SevenNet-l3i5 (machine-learned potential) gives LiNbO$_{2}$ (P3m1) an atomic volume of 10.6 Å^3/atom. Experiment gives LiNbO2 (P63/mmc) a volume of 9.66 Å³/atom (diffraction).
optB88-vdW gives HfO2 (Pca21) a calculated electronic band gap of 4.28 eV. Experiment gives HfO2 (monoclinic, P21/c) a band gap of 6.0 eV (approximate).